MgSb2O6 [P42/mnm] / DFT-r2SCAN / E_form: -2.0 eV/atom [expt.: formation enthalpy -1743 kJ/mol (bystromite (tetragonal), powder, 298.15 K, high-temperature oxide melt solution calorimetry)]
trigonal BaLa₂O₂ [P-3m1] / DFT-r2SCAN / net magnetic moment μ: 0.0 μB/atom